Computed values

With r2SCAN+D3(BJ), we obtain for an atomically thin sheet of monoclinic TiZrSe2Te2 (space group Pm) (1-layer-thick film) a mean distance to the nearest neighbour of 2.663 Å, a height between the outermost atoms of 3.712 Å, a lattice constant a of 3.761 Å and a lattice constant b of 13.08 Å.
With HSE06+D3(BJ), we obtain for the point defect Bi_Se (site 3 of 4) in trigonal Sn4NbS6Se4 (space group P3m1) (1-in-12 replacement) (remark: doubtful: it includes the strain energy of another functional's geometry) a substitution energy of 1.5 eV.
With GGA-PBEsol, we obtain for rhombohedral RhNaSe2 (space group R-3m) an elastic Debye temperature of 267.6 K.
Calculations on the point defect Sb_S (6-fold site) in monoclinic AgCsS3 (space group C2/c) (1-in-24 replacement) with OFR2 yield a calculated gap between filled and empty levels of 0.574 eV.
With r²SCAN, we obtain for a neutral Cu vacancy (7-fold site) in Ca3Cu7Zn2 (space group C2/m) (36-atom cell) a density of states within about 0.4 eV of the Fermi level of 0.443 states/eV per atom.
With GGA-PBEsol, we obtain for the tetragonal Fe3Ta2La (101) surface (space group P4/mmm) (11.6 Å slab) a density of states within about 0.2 eV of the Fermi level of 1.016 states/eV per atom.
Calculations on the tetragonal SnLaO (100) surface (space group P4/nmm) (8.1 Å slab) with HSE (remark: doubtful: it includes the strain energy of another functional's geometry) yield a surface energy of 0.6 J/m2.
Measurements on In2Zr (I41/amd) find a formation enthalpy of -114.6 kJ/mol (298 K, drop solution calorimetry in liquid aluminium). Calculations on tetragonal In2Zr (space group I41/amd) with MACE-MPA-0 (machine-learned potential) yield a formation energy of -0.3 eV/atom.